When palladium hydride (PdH) [No. 225] is calculated with DFT-r2SCAN, the mean atomic volume is 8.6 Å³ per atom. Experimentally, it has a volume of 8.52 Å³/atom (diffraction).
When BaAu2GeS4 [No. 23] is calculated with DFT-r2SCAN, the mean atomic volume is 25.4 Å³ per atom.
When intermetallic Ni4Zn3Al [No. 139] is calculated with DFT-r2SCAN, the mean atomic volume is 11.6 Å³ per atom.
When Nb3Sb3O13 [Cm] is calculated with DFT-HSE06, the mean atomic volume is 15.4 Å³ per atom.
We ran r2SCAN+U on Ni6PtO8 [Fm-3m] and found that its mean atomic volume is 9.9 Å³ per atom.
When CsCl-type CsF is calculated with r2SCAN+rVV10, the mean atomic volume is 23.3 Å³ per atom. When CsF (Fm-3m) is measured, the volume is 27.11 Å³/atom (diffraction).
When GeSi7 [P-43m] is calculated with DFT-r2SCAN, the mean atomic volume is 20.4 Å³ per atom.
We ran r2SCAN+rVV10 on barium tin telluride (BaSn2Te3) [No. 164] and found that its mean atomic volume is 35.6 Å³ per atom.
We ran DFT-r2SCAN on copper magnesium niobium telluride (Cu4MgNb2Te8) [No. 119] and found that its mean atomic volume is 30.4 Å³ per atom.
We ran r2SCAN+rVV10 on titanium niobium telluride (Ti2NbTe6) [No. 162] and found that its mean atomic volume is 27.4 Å³ per atom.
We ran DFT-r2SCAN on intermetallic CoPd2Be15 [No. 156] and found that its mean atomic volume is 8.6 Å³ per atom.
We ran DFT-r2SCAN on yttrium copper scandium oxide (YCu2ScO4) [No. 166] and found that its mean atomic volume is 14.0 Å³ per atom.
When intermetallic Ag6Sn [No. 166] is calculated with DFT-r2SCAN, the mean atomic volume is 18.2 Å³ per atom.
We ran DFT-r2SCAN on hafnium titanium nitride (Hf2TiN3) [No. 139] and found that its mean atomic volume is 11.0 Å³ per atom.
We ran DFT-r2SCAN on zirconium niobium carbide (ZrNbC2) [No. 123] and found that its mean atomic volume is 12.1 Å³ per atom.
We ran DFT-r2SCAN on wurtzite AgBr and found that its mean atomic volume is 30.5 Å³ per atom. Measurements on AgBr (Fm-3m) find a volume of 24.04 Å³/atom (diffraction).
We ran optB86b-vdW on LaBi2Te4I [P63mc] and found that its mean atomic volume is 37.4 Å³ per atom.
We ran r2SCAN+rVV10 on intermetallic Lu3NbOs4 [No. 123] and found that its mean atomic volume is 17.5 Å³ per atom.
When HfZr2Ta2O11 [Pnma] is calculated with DFT-r2SCAN, the mean atomic volume is 10.4 Å³ per atom.
When Mg3HgTe4 [P-43m] is calculated with HSEsol, the mean atomic volume is 33.3 Å³ per atom.
When Y5Ga2Pb13 [I4/m] (no spin) is calculated with DFT-r2SCAN, the mean atomic volume is 27.5 Å³ per atom.
We ran DFT-HSE06 on RbSn2B7N7(PF6)F4 [No. 7] and found that its mean atomic volume is 17.8 Å³ per atom.
When chromium boride (CrB2) [No. 194] is calculated with DFT-r2SCAN, the mean atomic volume is 7.8 Å³ per atom. As measured, CrB2 (P6/mmm) has a volume of 7.82 Å³/atom (diffraction).
When calcium magnesium telluride (CaMgTe2) [No. 166] is calculated with r2SCAN+rVV10, the mean atomic volume is 28.9 Å³ per atom.